Calculated properties

Fe3GaZn2 (P6/mmm) by HSE12 (remark: not the ground state) -> atomic volume 16.6 Å^3/atom
ordered ZnS₀.₅Te₀.₅ (P3m1), +3% uniaxial strain parallel to [0001] by r2SCAN -> cell length a 4.039 angstrom, lattice parameter c 6.887 angstrom, D_calc 4.956 g/cm3, average nearest-neighbour interatomic distance 2.436 angstrom, distance from sulfur to the closest atom in its first coordination shell 2.359 angstrom, maximum first-shell S–neighbour separation r_max 2.442 angstrom
BaSrCuZn (R3m) by r2SCAN+D3(BJ)-ATM -> computed E_gap 0.00 eV
copper selenophosphate (Cu₃PSe₄) (P-43m) by LDA (remark: without LO-TO splitting) -> highest Γ-point phonon frequency 312 cm-1
ZrTa2C (Cmmm), -1% biaxial strain in the (001) plane by r2SCAN+SOC -> atomic volume 16.0 Å^3/atom
LaYFe₂Ge₂Si₄ (Amm2), constrained to the LaYRu₂Ge₂Si₄ lattice by r2SCAN -> density of states within about 0.2 eV of the Fermi energy 0.444 states/eV per atom
LaIrZn (P-6m2), +0.8% uniaxial strain along [1-100] by r2SCAN -> density of states within about 0.2 eV of the Fermi energy 0.452 states/eV per atom, average Fermi velocity 4.398 10⁵ m/s, E_strain 0.024 meV/atom, uniaxial stress σ (positive in tension) -0.052 GPa
calcium zirconate (CaZrO₃) (Cmcm) by HISS+SOC -> K_0 152 GPa; vs measured: CaZrO3 (Pnma): bulk modulus = 154 GPa (high-pressure diffraction)
Zr₄Mo (I4/m) by mBEEF -> density of states within about 0.2 eV of the Fermi energy 1.200 states/eV per atom
alpha-lithium oxide, applied [001]–[110] shear of +6.75% by r2SCAN+D3(BJ) -> lowest zone-center optical phonon frequency (negative if imaginary) 428.6 cm-1, direction-averaged optical dielectric constant 2.735, long-wavelength refractive index n_∞ averaged over polarisation directions 1.654; vs measured: unstrained Li2O (Fm-3m): electronic permittivity = 2.68 (infrared reflectivity), refractive index = 1.644 (at 589.3 nm, 293 K)
Rh₄Bi₄Se₃S (R3), +1.6% strain along [11-20], no Poisson relaxation by PBEsol -> lowest zone-center optical phonon frequency (negative if imaginary) 74.26 cm-1
CaZrN₂ (R-3m), 1.5 GPa by LC-ωPBE -> computed E_gap 6.29 eV
MgCd2SSe2 (Cmc21) by r2SCAN -> enthalpy of formation -1.04 eV atom⁻¹
CaGa₂SiP₄ (I-42m) by PBEsol -> enthalpy of formation -0.40 eV atom⁻¹
GaAl₂Sb₃ (I-4m2), 1.5 GPa by PET-OMat-S (machine-learned potential) -> lowest zone-center optical phonon frequency (negative if imaginary) 57.02 cm-1, direction-averaged lattice contribution to the thermal conductivity at 300 K 30.80 W m⁻¹ K⁻¹, phonon thermal conductivity perpendicular to the c-axis at 300 K 33.28 W m⁻¹ K⁻¹, average κ_L at 300 K (isotopically pure) 31.35 W m⁻¹ K⁻¹
SnZr₃STe₇ (P3m1), ε_biax = -2.4% in the (0001) plane by rVV10 -> atomic volume 30.2 Å^3/atom